Simulation summary

NbW (space group Cmmm), at 2.5 gigapascals by DFT (PBEsol) => electron-phonon coupling constant λ 0.269, electrons' mean free path at 300 K 16.79 nm
BaPbNb2O6 (space group Fm-3m), at 7.5 GPa by DFT (PBEsol) => volume 12.9 Å³/atom
corundum-type diindium trisulfide, (10-10) biaxial strain, ε = +0.5% by hybrid DFT (HSE06) => calculated band gap 1.40 eV [experiment: unstrained In2S3 (I41/amd): band gap = 2.12 eV (powder, optical characterisation)]
Cs₄Na₂Li₂TeSe₃ (space group Fmm2), at 1.5 gigapascals by WC => calculated band gap 2.48 eV
Ga₅As₄Sb (space group R3m) by hybrid DFT (HSE06) => calculated band gap 0.41 eV
SnGeSi₄ (space group P3m1) by DFT (r2SCAN) => lattice constant a 4.002 Å, lattice constant c 9.847 Å, density 3.693 g/cm³, mean distance to the nearest neighbour 2.410 Å, shortest distance from Ge to its first shell of neighbours 2.412 Å, longest distance from Ge to its first shell of neighbours 2.438 Å
Al2BiSbTe4 (space group P2/m), at 2 GPa by hybrid DFT (HSE06) => volume 26.6 Å³/atom
MgCdZn2TeS3 (space group Cm) by SevenNet-0+D3(BJ) (machine-learned potential) => volume 23.6 Å³/atom
Co₂ZnGe₂ (space group P-3m1) by hybrid DFT (HSE06) => formation energy 0.12 eV/atom
LaY₂F₃At₆ (space group Cm) by rVV10 => calculated band gap 1.93 eV
YNi₂P₂ (space group P-3m1), lattice parameters set to ScNi₂P₂ values by M06-SX => calculated band gap 0.00 eV
Nb₉Fe₂Ru (space group C2/m), (001) biaxial strain, ε = +2% by DFT (r2SCAN) => volume 16.5 Å³/atom
Hg₂Zn₄S₅Se (space group R3m) by DFT (PBEsol) => bulk modulus 68 GPa
ZrTiTe4 (space group P2/m), +1.8% shear strain between [010] and [100] by DFT-LDA => lowest optical phonon at the zone centre (negative if imaginary) 83.40 cm⁻¹
BSi2P (space group I-42d), at 8 GPa by vdW-DF3-opt1 => volume 14.4 Å³/atom
LiYPdSi (space group F-43m) by DFT-LDA => formation energy -0.77 eV/atom